crystal, symmetry, system, observed, method, remark, result
C3Cl3N3, C2/c, under 2 GPa, -, HSE06+D3, -, mean electron effective mass 1.98 electron masses
SnGeSi8, Imm2, -, -, hybrid DFT (HSE06), -, lattice constant a 3.929 Å; lattice constant b 3.929 Å; lattice constant c 27.92 Å; density 3.205 g/cm³; mean distance to the nearest neighbour 2.389 Å; shortest distance from Ge to its first shell of neighbours 2.406 Å
Mg2TeSO8, P-4m2, -, -, SevenNet-l3i5 (machine-learned potential), -, volume 23.5 Å³ per atom
Cs2LuScS4, R-3m, -, -, DFT (PBEsol), -, calculated smallest direct gap 2.353 eV
La2LuNiAl3Ge2, Amm2, +2% uniaxial deformation along [010], -, PBEsol+DMFT, -, largest lasting moment of a d shell in the paramagnet 0.078 μB; largest instantaneous moment of a d shell 1.009 μB; mass enhancement of the quasiparticles 1.069
Mg8SeTe7, R3m, -, -, DFT (PBEsol), -, hole mass (harmonic mean over directions) 0.520 m_e
C16H4I4N4, P-1, -, -, DFT-LDA, doubtful: it includes the strain energy of another functional's geometry, formation energy 0.17 eV per atom
Sr8Ir4CoPd3, R3m, -, -, DFT (PBEsol), -, density of states within about 0.4 eV of the Fermi level 0.757 states/eV per atom; spin polarisation near the Fermi level -18.91 %; largest spin moment on one atom 1.469 μB
FePd5Sb, P4/mmm, -1.5% uniaxial strain along [110], -, DFT (PBEsol), -, net magnetic moment 0.00 μB per atom
CaF2, Fm-3m, -1.5% biaxial strain in the (110) plane, "unstrained CaF2 (Fm-3m): volume = 13.50 Å³/atom (100 K, diffraction)", DFT (r2SCAN), -, volume 13.2 Å³ per atom
RbScSSe, R3m, -, -, SevenNet-l3i5 (machine-learned potential), -, shear modulus (Hill average) 24.59 GPa; Young's modulus (Hill average) 61.92 GPa; elastic constant C11 76.41 GPa; elastic constant C12 24.81 GPa; elastic constant C13 25.35 GPa; elastic constant C33 81.47 GPa
Ca4SbBr5, C2/m, "uniaxial ε_[010] = +3%, ε⊥ = 0", -, PBEsol+D3(BJ), -, calculated band gap 1.75 eV
VCrIr6, P4/mmm, -, -, OFR2, -, formation energy -0.35 eV per atom
Rh3IrAl4, P4/mmm, under 10 GPa, -, DFT (r2SCAN), -, density of states within about 0.2 eV of the Fermi level 0.239 states/eV per atom
Co2Sn3, P-4c2, -, -, DFT (PBEsol), -, formation energy -0.03 eV per atom
NbRu4Al3, Cmmm, -, -, PET-MAD-S 1.6 (machine-learned potential), -, shear modulus (Hill average) 109.3 GPa; Young's modulus (Hill average) 277.6 GPa; Poisson's ratio (Hill average) 0.270; longitudinal speed of sound in a polycrystal 6.349 km/s; transverse speed of sound in a polycrystal 3.565 km/s; elastic Debye temperature 490.6 K
CoRu, P-3m1, -, -, DFT-LDA, -, net magnetic moment 0.64 μB per atom
Ta2CoIrGe2, Pmc21, ε_biax = +2.4% in the (100) plane, -, MACE-MPA-0 (machine-learned potential), -, volume 15.0 Å³ per atom
CrCu2ZnN, P4/mmm, "-4.5% biaxial strain in the (001) plane, other dimensions held", -, DFT-LDA, -, density of states within about 0.2 eV of the Fermi level 0.497 states/eV per atom; spin polarisation near the Fermi level 19.58 %; largest spin moment on one atom 0.700 μB; magnetocrystalline anisotropy (positive for an easy axis) -0.002 meV/atom; magnetocrystalline anisotropy per volume (positive for an easy axis) -0.040 MJ/m³; orbital moment of the most magnetic element -0.004 μB
Ti2NbAl5, I4/mmm, -, -, PET-OMat-S (machine-learned potential), -, volume 16.1 Å³ per atom
Ta2IrAl3, P63/mmc, at 4 GPa, -, DFT (PBEsol), -, volume 14.9 Å³ per atom
Y2FeC2, C2/m, -3% biaxial strain in the (001) plane, -, DFT (PBEsol), -, "density of states within about 0.2 eV of the Fermi level 0.590 states/eV per atom; spin polarisation near the Fermi level 12.24 %; largest spin moment on one atom 0.509 μB; energy relative to the unstrained cell 24.29 meV/atom; mean in-plane stress, positive in tension -8.654 GPa"
ZrNb2VN4, P2/m, AFM stacking of FM (001) layers, -, DFT (PBEsol), -, density of states within about 0.4 eV of the Fermi level 0.563 states/eV per atom; largest spin moment on one atom 0.001 μB
C4H5BrN2O, P-1, under 3 GPa, -, r2SCAN+D4, -, hole mass (harmonic mean over directions) 2.453 m_e